Calculations on YSc<sub>7</sub> (Fm-3m) with GGA-PBEsol yield a density of states within about 0.4 eV of the Fermi energy of 1.762 states/eV per atom.
With r²SCAN, we obtain for a NaLuPo<sub>2</sub>(11-20) slab (R-3m) (6.6 Å film) an electron affinity (EA) of 3.3 eV.
With GGA-PBEsol, we obtain for RuCoNi<sub>2</sub>Si<sub>8</sub> (Fmmm) a density of states within about 0.4 eV of the Fermi energy of 0.304 states/eV per atom.
With rev-vdW-DF2, we obtain for the (001) surface of PbSeO4 (P21/c) (10.5 Å film) a calculated band gap of 3.6 eV. Experimentally, bulk PbSeO4 (P21/c) has a band gap of 4.3 eV (powder, diffuse reflectance).
Calculations on a two-dimensional crystal of AsS<sub>2</sub> (C2) (1 layer) with HISS yield a calculated direct band gap of 3.962 eV and a directionally averaged hole effective mass (harmonic mean) of 0.622 mₑ.
Calculations on silicon-site tungsten in orthorhombic beryllium silicon nitride (Pna2<sub>1</sub>) (1 in 16) with HSE (remark: doubtful: two programs disagree under PBEsol) yield a largest on-site spin moment of 0.932 μ_B.
Calculations on a neutral chlorine vacancy in CsMnBiCl<sub>6</sub> (P312) (27-atom cell) with rVV10+U yield a largest on-site spin moment of 4.600 μ_B.
Calculations on a neutral lead vacancy (next to 1 Se and 5 Te) in Pb<sub>2</sub>CdSeTe<sub>2</sub> (C2/m) (36-atom cell) with HSE yield a calculated energy of the lowest unoccupied state relative to the highest occupied state of 0.000 eV.
Calculations on a neutral titanium vacancy (next to 6 Si, 2 Ti and 4 W) in W<sub>2</sub>TiMoSi<sub>4</sub> (Pmm2) (32-atom cell) with r²SCAN yield a density of states within about 0.4 eV of the Fermi energy of 0.425 states/eV per atom.
Calculations on a Ti<sub>3</sub>InN(010) slab (C2/m) (8.3 Å film) with r2SCAN+SOC yield a calculated band gap of 0.0 eV.
With r²SCAN, we obtain for a CoPd<sub>3</sub>(100) slab (I4/mmm) (7.6 Å film) a work function φ of 4.9 eV.
With GGA-PBEsol, we obtain for a neutral gallium vacancy (5-fold site) in CaAuZnGa<sub>2</sub> (Imm2) (25-atom cell) a density of states within about 0.4 eV of the Fermi energy of 0.407 states/eV per atom.
With r2SCAN+rVV10, we obtain for neutral antisite nickel on the arsenic sublattice in NiBiAsO<sub>5</sub> (P-1) (32-atom cell) a net spin magnetic moment per cell of 9 μ_B and a largest on-site spin moment of 1.667 μ_B.
Calculations on the (110) surface of Pt5Al (C2/m) (10.9 Å film) with DFT-LDA yield a density of states within about 0.2 eV of the Fermi energy of 1.008 states/eV per atom.
With r²SCAN, we obtain for germanium-site aluminum (site 1 of 6) in SnGe<sub>6</sub>Si (R3m) (1 in 24) a density of states within about 0.4 eV of the Fermi energy of 0.118 states/eV per atom.
With r²SCAN, we obtain for the (10-11) surface of V7W6 (R-3m) (8.4 Å film) a specific surface energy of 3.2 J/m^2.
Calculations on an Y<sub>3</sub>PSe<sub>2</sub>(11-20) slab (P-3m1) (8.0 Å film) with r2SCAN+D3(BJ) yield a work function φ of 3.0 eV.
Calculations on a TiNb<sub>2</sub>Si<sub>6</sub>(001) slab (C222) (19.7 Å film) with GGA-PBEsol yield a work function φ of 4.1 eV.
With DFT-LDA, we obtain for a two-dimensional crystal of HfSnS<sub>4</sub> (P2<sub>1</sub>/m) (2 layers) a calculated band gap of 1.2 eV.
With HSE, we obtain for a GaAlAsSb(11-20) slab (R3m) (8.4 Å film) a calculated direct band gap of 1.821 eV.
Calculations on platinum-site cadmium in L12 CoPt<sub>3</sub> (1 in 24) with GGA-PBEsol yield a substitutional energy of 0.2 eV.
With HSE, we obtain for palladium-site rhodium (next to 6 Cu and 8 Pd) in Pd<sub>7</sub>Cu<sub>4</sub>Ga (P-3m1) (1 in 21) a density of states within about 0.4 eV of the Fermi energy of 0.360 states/eV per atom.
Calculations on the neutral hydrogen interstitial in ZnGa<sub>5</sub>O<sub>8</sub> (I-4m2) (28-atom cell) with HSE yield a density of states within about 0.4 eV of the Fermi energy of 0.040 states/eV per atom.
Calculations on tetragonal Zn₄SSePoTe (#82) with HSE (remark: doubtful: it includes the strain energy of another functional's geometry) yield a ΔH<sub>mix</sub> relative to Zn<sub>4</sub>SSeTe<sub>2</sub> (I-42m) and Zn<sub>4</sub>SSePo<sub>2</sub> (I-42m) of 1.270 meV per atom.
With HSE, we obtain for indium-site zinc (9-fold site) in Y<sub>3</sub>PtIn<sub>5</sub> (P31m) (1 in 15) a substitutional energy of 0.2 eV.
With r²SCAN, we obtain for a Co<sub>2</sub>NiAl<sub>4</sub>(11-20) slab (R3m) (4.1 Å film) a work function φ of 4.3 eV.
With PET-OMat-S (machine-learned potential), we obtain for Ta4W2Mo3 (P-3m1) a shear modulus (VRH average) of 78.84 GPa, a modulus of elasticity (Hill average) of 212.7 GPa, an elastic stiffness coefficient c<sub>11</sub> of 333.3 GPa, an elastic stiffness coefficient c<sub>12</sub> of 180.3 GPa, an elastic stiffness coefficient c<sub>13</sub> of 187.4 GPa and an elastic stiffness coefficient c<sub>33</sub> of 330.1 GPa.
Calculations on the neutral helium interstitial in Pd<sub>3</sub>SbO<sub>8</sub> (R-3m) (24-atom cell, from the pure elements) with HSE (remark: doubtful: it includes the strain energy of another functional's geometry) yield a defect formation enthalpy ΔH<sub>f</sub> of 0.4 eV.
Calculations on a Ce<sub>2</sub>Si<sub>7</sub>(110) slab (Cmmm) (22.8 Å film) with r2SCAN+SOC (remark: doubtful: it includes the strain energy of another functional's geometry) yield a specific surface energy of 1.1 J/m^2.
Calculations on ZrTiPt2Si2 (Pmc21) with MACE-MPA-0 (machine-learned potential) (remark: without LO-TO splitting) yield a maximum zone-center phonon frequency (no LO-TO splitting) of 371 cm⁻¹.
With BEEF-vdW, we obtain for TaRu<sub>2</sub>Ge (I4/mmm) a density of states within about 0.2 eV of the Fermi energy of 0.386 states/eV per atom and an average Fermi velocity of 4.971 10⁵ m/s.
With MGGAC, we obtain for an AgTlO<sub>2</sub>(11-20) slab (R-3m) (8.6 Å film) an electron affinity (EA) of 5.0 eV.